Computed values

HoN [Fm-3m]
functional: revPBE+D3
E_f: -1.9 eV/atom
expt.: formation enthalpy -356 kJ/mol (rock salt)

α-WCl6
functional: vdW-DF-cx
E_f: -1.0 eV/atom
expt.: formation enthalpy -602.5 kJ/mol (298 K)

monoclinic Cl1 I1 [P21/c]
functional: PET-OMat (a learned potential that was trained on PBE), at its own relaxed structure and not DFT's
E_f: -0.2 eV/atom
expt.: formation enthalpy -8.44 kcal/mol, or -0.183 eV/atom (α, 298 K)

ferroelectric LiTaO3 [R3c]
functional: LDA
E_f: -3.0 eV/atom
expt.: formation enthalpy -1419.2 kJ/mol (hexagonal, 298 K)

cubic FeS2
functional: revPBE+D3
E_f: -0.8 eV/atom
expt.: formation enthalpy -178 kJ/mol, or -0.615 eV/atom (pyrite, 298 K)

Zn3P2S8 [P-4n2]
functional: optB88-vdW
E_f: -0.5 eV/atom

CaIrO3 [Cmcm]
functional: HSE06+D3
E_f: -1.8 eV/atom

cubic perovskite KNbO3
functional: B3LYP
E_f: -2.8 eV/atom
expt.: KNbO3 (orthorhombic perovskite, Amm2): formation enthalpy -1336 kJ/mol (powder, 298 K, oxide melt solution calorimetry with thermochemical cycle)

HoNiSb [F-43m]
functional: revPBE+D3
E_f: -0.9 eV/atom

CrB-type NbB [Cmcm]
functional: LDA
E_f: -0.8 eV/atom

cubic Mn1 Pd1 [Pm-3m]
functional: PBEsol
E_f: -0.2 eV/atom

orthorhombic BaI2 [Pnma]
functional: vdW-DF2
E_f: -1.9 eV/atom
expt.: formation enthalpy -144 kcal/mol (PbCl2 type, 298 K)

monazite-type SrSeO4
functional: r2SCAN+rVV10
E_f: -1.9 eV/atom
expt.: formation enthalpy -1143 kJ/mol, or -1.974 eV/atom (298 K)

FeB-type LaSi [Pnma]
functional: B3LYP
E_f: -0.7 eV/atom
expt.: formation enthalpy -130 kJ/mol (298 K)

cubic double perovskite Ba2ZnWO6
functional: PBEsol
E_f: -2.5 eV/atom

Heusler Ru2HfSn [Fm-3m]
functional: BEEF-vdW
E_f: -0.6 eV/atom

tetragonal B3 Cr5 [I4/mcm]
functional: MS2
E_f: -0.3 eV/atom
expt.: formation enthalpy -248.9 kJ/mol (tetragonal, 298 K)

ScAg2 [I4/mmm]
functional: revPBE
E_f: -0.3 eV/atom

dolerophanite (Cu2O(SO4))
functional: SCAN
E_f: -1.1 eV/atom
expt.: formation enthalpy -223.8 kcal/mol, or -1.213 eV/atom (single crystal, 298 K)

cubic perovskite CsCaCl3 [Pm-3m]
functional: r2SCAN+rVV10
E_f: -2.7 eV/atom

C40 NbSi2 [P6222]
functional: r2SCAN0
E_f: -0.6 eV/atom
expt.: formation enthalpy -32.1 kcal/mol, or -0.464 eV/atom (298 K)

yellow-phase CsPbI3
functional: rev-vdW-DF2
E_f: -1.1 eV/atom
expt.: formation enthalpy -538.9 kJ/mol (solution calorimetry in DMSO)

orthorhombic Cu3 K3 S7 Th2 [Cmcm]
functional: optB88-vdW
E_f: -1.5 eV/atom

alpha-MnSO4
functional: SCAN
E_f: -1.7 eV/atom
expt.: formation enthalpy -254.6 kcal/mol (298 K, evaluated from literature data)

half-Heusler LaPdBi
functional: r2SCAN+D3
E_f: -1.1 eV/atom

CaCu5-type LaNi5
functional: optB86b-vdW
E_f: -0.3 eV/atom
expt.: formation enthalpy -159.1 kJ/mol (298 K, HCl solution calorimetry)

orthorhombic Fe4 O5 [Cmcm]
functional: r2SCANh
E_f: -1.7 eV/atom

cubic F3 Sc1 [Pm-3m]
functional: revPBE
E_f: -3.9 eV/atom
expt.: formation enthalpy -1658 kJ/mol (298 K)

monoclinic PbCrO4
functional: LDA
E_f: -1.9 eV/atom
expt.: formation enthalpy -1.608 eV/atom (298.15 K)

Ni2MnIn [Fm-3m]
functional: r2SCAN0
E_f: -0.3 eV/atom
expt.: formation enthalpy -98 kJ/mol (give or take 0.021, by direct reaction calorimetry)

delafossite CuInO2 [R-3m]
functional: PBE+D3
E_f: -1.1 eV/atom

B2 CsBr
functional: r2SCAN
E_f: -2.0 eV/atom
expt.: formation enthalpy -400 kJ/mol (298 K)